{"formula": "Au2BaGeS4", "sg": "I222", "xc": "r²SCAN+rVV10", "bulk modulus [GPa]": 38}
{"formula": "Mg4GeSi", "sg": "R-3m", "xc": "hybrid DFT (HSE06)", "lattice thermal conductivity along a at 300 K by the Boltzmann equation in HSE06 [W/(m K)]": 6.80, "lattice thermal conductivity along b at 300 K by the Boltzmann equation in HSE06 [W/(m K)]": 6.80, "lattice thermal conductivity along c at 300 K by the Boltzmann equation in HSE06 [W/(m K)]": 6.08, "free path beyond which half of the heat is carried at 300 K by the Boltzmann equation in HSE06 [nm]": 24.3, "mean lattice thermal conductivity with one isotope of each element at 300 K by the Boltzmann equation in HSE06 [W/(m K)]": 6.85, "share of the heat-carrying phonons' scattering that is by four-phonon collisions at 300 K by the Boltzmann equation in HSE06 [%]": 5.5}
{"formula": "rhombohedral AgSbTe2", "xc": "DFT (r2SCAN)", "volume [Å³/atom]": 28, "experimental value": "AgSbTe2 (P4/mmm): volume 27.91 Å³/atom (293 K, diffraction)"}
{"formula": "Sr6ScGaB6O18", "sg": "R-3", "xc": "DFT (r2SCAN)", "formation energy [eV/atom]": -3.0}
{"formula": "ZrGeTe3", "sg": "Pnma", "xc": "HSE06+D3", "formation energy [eV/atom]": -0.6}
{"formula": "BiSb3S6", "sg": "P21/m", "xc": "hybrid DFT (HSE06)", "theoretical least direct gap [eV]": 1.51}
{"formula": "Ga2ZnS4", "sg": "P-42m", "xc": "strained cells' stresses (r²SCAN)", "longitudinal modulus, as AMSET was given it [GPa]": 105}
{"formula": "defect chalcopyrite In2CdTe4", "xc": "MPB, on r²SCAN+rVV10 with the gap of HSE06", "shortest wavelength at which a waveguide's dispersion is anomalous [nm]": 969}